compound  symmetry  case  experiment  method  remark  result
Lu2Hf2O5Se2  I4/mmm  -  -  vdW-DF-C09  doubtful: it includes the strain energy of another functional's geometry  enthalpy of formation -3.2 eV atom⁻¹
C3 Mo3 Ta2 V1  P3m1, trigonal  -  -  LDA  -  average DOS within approximately ±0.2 eV of the Fermi level 0.451 states/eV per atom
Lu1 N3 Y2  Imm2, orthorhombic  -  -  HSE06+BSE  doubtful  binding energy of the lowest Q = 0 exciton 0.344 eV; n(589 nm) with excitonic effects 2.675
H2 Rb2 S1  C2/c, monoclinic  -  -  LDA  -  calculated minimum direct energy gap 3.385 eV
NaBaAgSnS4  I-4  -  -  PBEsol  -  lowest zone-center optical phonon frequency (negative if imaginary) 35.20 1/cm; mean electronic dielectric constant ε_∞ 6.061; static refractive index n(0) averaged over directions 2.462; extraordinary minus ordinary refractive index -0.136
C2 Ge2 La2 Pb1 Si1 W4  I4mm, tetragonal  -  -  HSE06  -  calculated VBM–CBM gap 0.0 eV
Al2WO6  P-31m  at 7.5 GPa  -  HSE06  -  calculated minimum direct energy gap 4.368 eV
KCdSbCl6  P312  -3% biaxial strain in the (0001) plane  -  HISS+SOC  -  calculated minimum direct energy gap 4.407 eV; strain energy E_s 6.282 meV/atom; average in-plane stress (tensile positive) -1.055 GPa
Co3 Ge1 In2  Cmmm, orthorhombic  -  -  PBEsol  -  Debye temperature from elastic constants 337.8 K
KNaC2N2  C2/c  -  -  PBEsol  -  static dielectric constant 6
Al5 P1 Sb4  R3m, rhombohedral  -  -  PET-OMAD-S+D3(BJ) (machine-learned potential)  -  elastic constant C44 25.32 GPa; Voigt-Reuss-Hill Poisson ratio ν_VRH 0.292; empirical Vickers hardness estimate 4.318 GPa; v_L (polycrystal) 4.863 km s⁻¹; speed of sound (shear waves, polycrystal) 2.637 km s⁻¹; Debye temperature from elastic constants 294.3 K
Cd1 Ni2 Sc3  P4/mmm, tetragonal  -  -  SevenNet-l3i5 (machine-learned potential)  -  polycrystalline shear modulus in the Voigt-Reuss-Hill approximation 24.83 GPa; VRH Young's modulus 67.88 GPa; elastic constant C11 133.5 GPa; elastic constant C12 69.03 GPa; elastic constant C13 70.21 GPa; elastic constant C33 93.41 GPa
rocksalt HfN  Fm3̄m, cubic  uniaxially strained by +1.6% along [111]  unstrained HfN (Fm-3m): volume = 11.53 Å³/atom (diffraction)  r2SCAN  -  atomic volume 12 Å3/atom
Ga2 Mg3 O6  R3m, rhombohedral  -1.6% (0001) biaxial strain  -  r2SCAN  -  atomic volume 11 Å3/atom
AgSbF6  R-3  at 3 GPa  AgSbF6 (Ia-3) at ambient pressure: volume = 14.93 Å³/atom (diffraction)  r2SCAN  -  atomic volume 14 Å3/atom
Br2 F4 Rb2 S1  I4/mmm, tetragonal  -  -  MS2  doubtful  conduction-band effective mass 0.49 mₑ
Al3As3Si3Se2S  P31m  -  -  rev-vdW-DF2  -  hole effective mass (harmonic mean over directions) 0.333 mₑ; polycrystalline shear modulus in the Voigt-Reuss-Hill approximation 21.12 GPa; VRH Young's modulus 52.39 GPa; highest Γ-point phonon frequency of the simulation cell 493.0 1/cm; ΔE_mix vs. P3m1 AlAsSiS and P3m1 AlAsSiSe -1.774 meV/atom; Voigt-Reuss-Hill Poisson ratio ν_VRH 0.241
L12 ZrRh₃  -  +1.2% (111) biaxial strain  -  HSE06  without LO-TO splitting  ω_max(Γ) 216 1/cm
Cu2 Mg3 Ni1 Y6  Cmmm, orthorhombic  -0.5% (010) biaxial strain  -  r2SCAN+rVV10  -  atomic volume 24 Å3/atom
Ca2BiSb2  Immm  +1.2% biaxial strain in the (100) plane  -  PBEsol  -  lowest zone-center optical phonon frequency (negative if imaginary) 48.62 1/cm
La1 Nb2 Ru3  P4/mmm, tetragonal  -  -  BEEF-vdW  -  average DOS within approximately ±0.4 eV of the Fermi level 0.747 states/eV per atom
Li1 S2 Y1  I4₁/amd, tetragonal  -  -  r2SCAN  -  enthalpy of formation -2.1 eV atom⁻¹
Cs2 Ge2 S2 Se2 Sr1  C2/m, monoclinic  in the Cs₂SrSn₂Se₂S₂ lattice  -  r2SCAN  doubtful  static dielectric constant 13
Ni2 Rh1 Ta1  P4/mmm, tetragonal  -  -  WC  doubtful: it includes the strain energy of another functional's geometry  enthalpy of formation -0.5 eV atom⁻¹
At3 Lu1  Cmcm, orthorhombic  in the LaAt₃ lattice  -  r2SCAN+D3(BJ)  -  calculated minimum direct energy gap 1.844 eV
Ca3Mg3N4  C2  -  -  LDA  -  conduction-band effective mass 0.17 mₑ
Ca1 Mo1 O6 Pb2  C2/m, monoclinic  -  -  r2SCAN  -  conduction-band effective mass 0.85 mₑ
BaRh2As  R-3m  -  -  r2SCAN+rVV10  -  atomic volume 22 Å3/atom
Mo1 V7  I4/mmm, tetragonal  -  -  r2SCAN  without LO-TO splitting  ω_max(Γ) 283 1/cm
Li2 O1  Pnma, orthorhombic  -2.4% (001) biaxial strain  unstrained Li2 O1 (Fm-3m): band gap = 8.0 eV (single crystal)  PBE0  -  calculated VBM–CBM gap 8.5 eV
Ag2 I6 Te1  R3̄, rhombohedral  -  -  LDA  -  elastic constant C33 27.33 GPa; elastic constant C44 9.61 GPa; Voigt-Reuss-Hill Poisson ratio ν_VRH 0.314
Ti2NbIr  P42/mmc  -  -  optB88-vdW  doubtful: it includes the strain energy of another functional's geometry  enthalpy of formation -0.6 eV atom⁻¹